DFT results

Within DD-r2SCANH, antifluorite K2S (after r2SCAN+rVV10 structural relaxation) is found to have a calculated E_gap of 4.76 eV.
Within vdW-DF2, Pb2VO2(SeO3)2Cl (P21) is found to have a lattice parameter along the a axis of 8.610 Å, a b-axis length of 5.462 Å, a lattice parameter c of 10.975 Å and a β angle of 111.73 degrees. Experiment gives it a = 8.333, b = 5.317, c = 10.71 Å (single crystal, 293 K, single-crystal X-ray diffraction, on the paper's own axes).
Within r2SCANh, KZn4(BO3)3 (P2/c) is found to have a lattice parameter along the a axis of 6.881 Å, a b-axis length of 4.982 Å, a lattice parameter c of 12.512 Å and a β angle of 92.88 degrees.
rock salt TaC was studied in revPBE, where its average volume per atom equals 11.3 Å³/atom. When it is measured, the volume is 11.04 Å³/atom (diffraction).
Within r2SCAN, corrected for spin-orbit coupling, Tl2SnS3 (C2/m) is found to have a formation energy from the elements of -0.45 eV per atom.
Within diffusion Monte Carlo, α-SnS (after r2SCAN+rVV10 structural relaxation) is found to have a cohesive energy (Ec) of 3.66 eV per atom. When it is measured, the cohesive energy is 682 kJ/mol (heats of formation).
Within PBE, monoclinic PbCrO4 is found to have a lattice parameter along the a axis of 6.914 Å, a b-axis length of 7.640 Å, a lattice parameter c of 8.833 Å and a β angle of 126.58 degrees. When it is measured, b = 7.41, c = 6.779 Å (monazite-type monoclinic, 300 K, P21/n setting, powder XRD, on the paper's own axes).
Within PBE+D3, Heusler Pd2HfAl is found to have a formation energy from the elements of -0.81 eV per atom.